DFT results

chalcopyrite CuGaS₂; PBE0-1/3; mean atomic volume: 18.9 Å3/atom [experiment: volume 18.75 Å³/atom (diffraction)]
Hf₃N₄Nb (space group C2/c, #15); PET-OMat-S (machine-learned potential); mean atomic volume: 11.5 Å3/atom
CeRu2Si2 (space group I4/mmm); MACE-MPA-0 (machine-learned potential); mean atomic volume: 17.2 Å3/atom [experiment: volume 17.15 Å³/atom (diffraction)]
GaInO₃ (space group P6₁, #169), -1% uniaxial strain along [0001]; DFT-PBEsol; mean atomic volume: 15.8 Å3/atom [experiment: unstrained GaInO3 (P63/mmc): volume 11.42 Å³/atom (diffraction)]
C₄Nb₂SiTa (space group P3m1, #156), P3m1 order with 10% unlike pairs; DFT (r2SCAN); mean atomic volume: 13.2 Å3/atom
L12 Cu₃Pd; PET-OMat-S (machine-learned potential); mean atomic volume: 12.8 Å3/atom [experiment: volume 12.56 Å³/atom (diffraction)]
Ag₃La₂Pd (space group Pmm2, #25); DFT-PBEsol; mean atomic volume: 23.1 Å3/atom
AsGaNi₅ (space group P4/mmm, #123); rMS-RPBEl; mean atomic volume: 11.9 Å3/atom